Calculated properties

SbF5 (C2/c)
functional: r2SCAN+rVV10
elastic constant (C11): 41.3 GPa
elastic constant (C12): 7.6 GPa
elastic constant (C13): 18.2 GPa
elastic constant (C22): 31.5 GPa
elastic constant (C23): 0.9 GPa
elastic constant (C33): 100 GPa

orthorhombic MnCoSi (Pnma)
functional: r²SCAN
mean Bader basin volume (Mn): 10.7 Å³
mean Bader basin volume (Co): 12.7 Å³
mean Bader basin volume (Si): 12.6 Å³

Rb3NaHg2H8 (P-3m1)
functional: r²SCAN
field gradient Vzz (Na): -0.23 ×10²¹ V/m²
field gradient's asymmetry (Na): 0.00
quadrupole coupling size (Na): 0.567 MHz
highest NQR line (Na): 0.283 MHz

(SF3)(BF4) (Pnma)
functional: r2SCAN+rVV10
field gradient Vzz (B): -0.179 ×10²¹ V/m²
field gradient's asymmetry (B): 0.28
quadrupole coupling size (B): 0.176 MHz
highest NQR line (B): 0.089 MHz
field gradient Vzz (S): -22.7 ×10²¹ V/m²
field gradient's asymmetry (S): 0.01

Rb3Pb2CuCl9 (P-3m1)
functional: r2SCAN+rVV10
calculated band gap: 0.00 eV

Y2Ru2In3 (C2/m)
functional: r²SCAN
permittivity at 633 nm (ε1): 1.6
permittivity at 633 nm (ε2): 15

Ca2Pd6Sb3 (P-62m)
functional: r²SCAN
mean Bader charge (Ca): 1.45 e
mean Bader charge (Pd): -0.46 e
mean Bader charge (Sb): -0.04 e

6H-ZnS
functional: r²SCAN
shear modulus: 35.7 GPa
Young's modulus: 92.9 GPa
Poisson ratio: 0.30
density: 4.13 g/cm³
hydrostatic bulk modulus: 78.5 GPa
universal anisotropy index: 0.17
expt.: density 4.099 g/cm³ (6H); ZnS (4-coordinated): bulk modulus 75 GPa; ZnS (F-43m): Young's modulus 74.5 GPa (Cleartran), Poisson's ratio 0.32 (295 K, Voigt-Reuss-Hill average of measured elastic constants); ZnS (β, F-43m): shear modulus 31.2 GPa

Li7Sn2 (Cmmm)
functional: r²SCAN
permittivity at 633 nm (ε1): 6.3
permittivity at 633 nm (ε2): 21

Ni2NbSn (P63/mmc)
functional: r²SCAN
states at the Fermi level per eV per atom of its element (Ni 3d): 0.68
states at the Fermi level per eV per atom of its element (Nb 4d): 1.01
states at the Fermi level per eV per atom of its element (Sn 5s): 0.017
states at the Fermi level per eV per atom of its element (Sn 5p): 0.28

YHI2 (R3m)
functional: r2SCAN+rVV10
hole mass (in the ab plane): 1.3 m_e
hole mass (along c): 0.78 m_e

SnGeSe3 (P21/c)
functional: HSE
calculated band gap: 1.46 eV

Ba2PtAgN (P4/mmm)
functional: r2SCAN+rVV10
unscreened plasma energy of free electrons: 3.75 eV
least unscreened plasma energy over polarisations: 3.24 eV
lowest plasmon: 10.11 eV
plasmonic quality −ε1/ε2 at 633 nm: 0.04
sunlight absorbed by an opaque piece: 53 %
daylight through a 10 nm film: 53 %

BaAuF6 (P-1)
functional: r²SCAN
elastic constant (C44): 32.7 GPa
elastic constant (C55): 25.9 GPa
elastic constant (C66): 29.6 GPa
elastic constant (C14): 11.6 GPa
elastic constant (C15): -1.4 GPa
elastic constant (C16): 1.0 GPa

Tl2Mg(SeO4)2·6H2O (P21/c)
functional: r²SCAN
mean Bader basin volume (Tl): 31.5 Å³
mean Bader basin volume (Mg): 4.6 Å³
mean Bader basin volume (H): 1.7 Å³
mean Bader basin volume (Se): 8.7 Å³
mean Bader basin volume (O): 17.7 Å³

GaTaO4 (Pna2_1)
functional: r²SCAN
field gradient Vzz (Ga): 4.29 ×10²¹ V/m²
field gradient's asymmetry (Ga): 0.13
quadrupole coupling size (Ga): 17.8 MHz
highest NQR line (Ga): 8.90 MHz
field gradient Vzz (Ta): 20.9 ×10²¹ V/m²
field gradient's asymmetry (Ta): 0.58

Rb3Y2PuTe6 (C2/m)
functional: HSE
calculated least direct gap: 2.11 eV

C6H14AgClN2O4 (P21/m)
functional: r2SCAN+rVV10
electron mass (at 20° from the normal to the ab plane): 0.86 m_e
electron mass (along b): 2.1 m_e
electron mass (at 20° from a): 3.2 m_e

Sc2Pt9In (P4/mmm)
functional: r²SCAN
states at Fermi level with spin-orbit coupling: 0.72 per eV per atom

Ti5VRu6 (Immm)
functional: r²SCAN
reflectance (450 nm): 64 %
reflectance (550 nm): 61 %
reflectance (633 nm): 59 %
reflectance (650 nm): 59 %

ScAuPb (F-43m)
functional: r2SCAN shifted to the HSE06 gap + SOC
refractive index at long wavelengths: 4.89
electronic permittivity: 23.9
refractive index at 589 nm: 5.03
onset of direct absorption at 1 per μm: 0.54 eV
calculated onset above band gap: 0.46 eV
onset of direct absorption at 10 per μm: 1.12 eV

Cs4GeBr6 (R-3c)
functional: r2SCAN+rVV10
quadrupole coupling size (Br): 111 MHz
highest NQR line (Br): 55.7 MHz

Mg3RhGa3 (C2/m)
functional: r²SCAN
plasma frequency: 5.04 eV
rms Fermi velocity: 7.24 ×10⁵ m/s
resistivity times mean free path: 15.3 ×10⁻¹⁶ Ω m²
lowest plasma frequency: 3.22 eV
highest plasma frequency: 6.60 eV
resistivity times mean free path along best axis: 9.79 ×10⁻¹⁶ Ω m²

MgGa2Te4 (R-3m)
functional: r2SCAN+rVV10
electrons per atom (filled shells, Ga 4s): 1.2
band centre from the valence band top (filled shells, Ga 4s): -7.41 eV
electrons per atom (filled shells, Ga 4p): 1.8
electrons per atom (filled shells, Te 5s): 1.7
band centre from the valence band top (filled shells, Te 5s): -11.21 eV
electrons per atom (filled shells, Te 5p): 4.5